First-principles data

compound	space group	case	functional	remark	result	experimental value
ZrCl4	P2/c	-3% uniaxial strain along [100]	PBE+D3(BJ)	-	static εr 6.1	-
CoZnAl	F-43m	-	PBE	without LO-TO splitting	top zone-centre optical mode 291 1/cm	-
moissanite-6H (SiC)	-	-	r2SCAN	-	calculated electronic band gap 2.39 eV	band gap = 3.0 eV (6H, 298 K)
YAlO3	R-3	-	PBEsol	-	volume per atom 11.2 Å³ per atom	YAlO3 (P63/mmc): volume = 12.34 Å³/atom (diffraction)
ScCu2AlO4	P-3m1	on the lattice of ScCu2GaO4	PBE	-	softest optical mode frequency at q = 0 (negative if unstable) 66.16 1/cm; mean electronic dielectric constant ε∞ 5.580; directionally averaged long-wavelength refractive index 2.362; refractive index difference ne − no -0.200	-
TaWMoP3	Amm2	-	LDA	doubtful: it includes the strain energy of another functional's geometry	E_f -0.76 eV per atom	-
YScInAlO6	R3	+1.5% uniaxial strain along [1-100]	PBE	-	energy difference ΔE with respect to the unstrained lattice 1.504 meV atom⁻¹; uniaxial stress (tension positive) 2.758 GPa	-
4H-ZnS	-	+1.5% biaxial strain in the (0001) plane, other dimensions held	LDA	-	hole effective mass mh* harmonically averaged over directions 0.368 m_0; energy difference ΔE with respect to the unstrained lattice 5.266 meV atom⁻¹; avg. in-plane stress (+ = tension) 2.902 GPa	unstrained ZnS (phase not stated): hole mass = 0.59 m_e
MoRe	P3m1	at 4 GPa	PBE	-	mean density of states in a window of roughly ±0.2 eV centred on EF 1.123 states/eV per atom; avg. Fermi velocity vF 3.718 10⁵ m/s	-
Cs2LiInCl6	R-3m	-	r2SCAN	-	E_f -1.95 eV per atom	-
Y2InGa3N6	P31m	-3% biaxial strain in the (0001) plane	GLLB-SC	-	calculated minimum direct band gap 2.694 eV	-
Cs2PbSnBr6	Fm-3m	-0.8% uniaxial strain along [001]	r2SCAN	-	calculated density 4.397 g/cm³; average nearest-neighbour interatomic distance 3.155 Å; d_min(Cs–first shell) 4.145 Å; longest Cs–X distance (X = first-shell neighbor) 4.164 Å; ⟨ε⊥⟩ 0.104 %	-